Formula	Symmetry	System	expt.	Functional	Remark	Result
mercuric chloride	Fm-3m	-	-	LDA	doubtful: it includes the strain energy of another functional's geometry	energy relative to the Pnma structure 136.8 meV/atom
Heusler FeCo2Ge	Fm-3m	-	saturation moment per atom 1.498 μB (polycrystal, saturation magnetization)	LAK	-	net magnetic moment 1.5 μB/atom
ilmenite-type cadmium metastannate	-	uniaxial ε_[1-100] = +2.4%, ε⊥ = 0	-	PBEsol	doubtful	hole mass (harmonic mean over directions) 2.838 m_e
Al3Te2Se2	C2/m	+1.5% (100) biaxial strain, out-of-plane dimension fixed	-	PBEsol	-	density of states within about 0.2 eV of the Fermi level 0.228 states/eV per atom; energy relative to the unstrained cell 3.807 meV/atom; mean in-plane stress, positive in tension 1.770 GPa
Al2SeS	R3m	-	-	PET-OMat-S+D3(BJ) (machine-learned potential)	-	lowest optical phonon at the zone centre (negative if imaginary) 63.42 cm⁻¹
Al5GaNP3As2	Pm	-	-	r2SCAN	-	formation energy -0.6 eV/atom
fluorine	C2/m	-	-	DD-PBE0	-	calculated smallest direct gap 11.79 eV
Rb2TeSeS4	P1	-2.4% [001] uniaxial strain	-	r2SCAN	-	energy relative to the unstrained cell 0.881 meV/atom; uniaxial stress, positive in tension -0.381 GPa